TlFeBr3 [Pnma], (001) surface, 22.6 Å film by optPBE-vdW -> electron affinity 4.55 eV
Al2BAs3(0 1 0) [Imm2], thickness t = 5.7 Å by HSE06 -> electron affinity 4.24 eV
ε-indium monoselenide, two-dimensional (2D) nanosheet, thickness of 3 layers by optB88-vdW -> electron affinity 4.95 eV [experiment: InSe (layered, R3m): electron affinity 4.45 eV (few layers)]
Zr2TiS4Se2 [Cm], sheet, 1 layer by optB88-vdW -> electron affinity 5.60 eV
La2GeI2 [R-3m], two-dimensional (2D) nanosheet, thickness of 3 layers by HSE06+D3 -> electron affinity 4.41 eV
RbMgAgTe2, (100) slab, approx. thickness 9 Å, S instead of the outermost Te by GAM -> electron affinity 2.77 eV
ZrTi2Se6 [C2/m], sheet, 1 layer by HISS+SOC (remark: doubtful: this k-mesh is coarse for a metal) -> electron affinity 5.17 eV
YCuSb2(1 0 0) [P4/nmm], thickness t = 4.3 Å by HSE06 (remark: doubtful) -> electron affinity 4.17 eV
CdHg4SSe4(0 1 0) [Imm2], thickness t = 4.3 Å by r²SCAN+D4 -> electron affinity 4.18 eV
GaBP2(11-20) [P3m1], thickness t = 8.7 Å by GGA-PBEsol -> electron affinity 4.40 eV
GeI2 [P63mc], sheet, 4 layers by rev-vdW-DF2 (remark: doubtful) -> electron affinity 3.73 eV
Rb2HgGeSe4(1 0 0) [I-4], thickness t = 15.5 Å by HSE06 -> electron affinity 3.58 eV
YScO3 (yttrium scandate) [R-3], (10-11) surface, thickness t = 4.5 Å by r²SCAN+D3(BJ)-ATM -> electron affinity 1.00 eV
LiAgMoO4(1 0 0) [I-4], thickness t = 10.1 Å by r²SCAN+rVV10 -> electron affinity 3.91 eV
CdO (cadmium oxide) [Pm-3n], (0 0 1) surface, thickness t = 11.4 Å by r²SCAN -> electron affinity 5.37 eV
CuAlSeTe [Cc], (010) surface, 16.3 Å film by r²SCAN+rVV10 -> electron affinity 3.79 eV
Ca2BiF(0 0 1) [P2_1/c], thickness t = 3.4 Å by HISS -> electron affinity 2.46 eV
W3Mo2S6Se4 [Cm], two-dimensional (2D) nanosheet, 1 ML by rVV10 -> electron affinity 4.06 eV
B2NP(1 1 0) [Pmc2_1], thickness t = 10.0 Å by SCAN -> electron affinity 4.10 eV
Cs2MnCl6(1 1 0) [Fm-3m], thickness t = 14.3 Å by GGA-PBEsol -> electron affinity 5.36 eV
Cs2In2As2S, (110) slab, ca. 12 Å thick, in the ordered crystal's own setting, outermost Cs sites occupied by Tl by SCAN+rVV10 -> electron affinity 3.44 eV
Cs2PtHgBr6(1 0 0) [I4/mmm], thickness t = 15.6 Å by HSE12 -> electron affinity 4.28 eV
In4NP3 [P3m1], (11-20) surface, 4.0 Å film by BEEF-vdW -> electron affinity 3.90 eV
Li2HgSiSe4(1 0 0) [I-42m], thickness t = 8.6 Å by HSE12 -> electron affinity 3.97 eV
BeP2 (beryllium diphosphide) [P2_1/c], (1 0 0) surface, thickness t = 7.9 Å by TASK -> electron affinity 3.53 eV
CaMnF6 [C2/m], (100) surface, 3.9 Å film by r²SCAN+rVV10 -> electron affinity 5.69 eV
In5NP3As(0 1 0) [Cm], thickness t = 8.1 Å by LDA -> electron affinity 4.47 eV
Cs2RbAsF6(1 1 0) [Fm-3m], thickness t = 13.3 Å by optB88-vdW -> electron affinity 1.61 eV
ordered CdS0.6Te0.4(1 0 0) [Imm2], thickness t = 6.5 Å by HSE06 -> electron affinity 3.65 eV
Sr2GeO4 (strontium orthogermanate) [Fddd], (0 1 0) surface, thickness t = 7.8 Å by OFR2 -> electron affinity 2.67 eV
MgSO4 (magnesium sulfate) [I-4], (1 0 0) surface, thickness t = 10.4 Å by r²SCAN+D3(BJ) -> electron affinity 2.98 eV
Pb2AuI7 [P-1], (100) surface, 8.6 Å film by r²SCAN -> electron affinity 5.04 eV